geikielite (MgTiO3) (R-3) / PBEsol (remark: without LO-TO splitting) / ω_max(Γ) 702 1/cm; vs measured: highest zone-centre phonon 714 cm⁻¹ (powder, 293 K, Raman spectroscopy)
Ti2SiGe (P2/m) / r2SCAN (remark: without LO-TO splitting) / ω_max(Γ) 350 1/cm